First-principles data

Compound  Symmetry  observed  Theory  Remark  Volume [Å³/atom]
RhIrMn3Se8  #8  -  GGA-PBEsol  not the ground state  20.8
TiCoO3  #148  volume 10.27 Å³/atom (diffraction)  rigid-ion Morse (force field)  -  10.6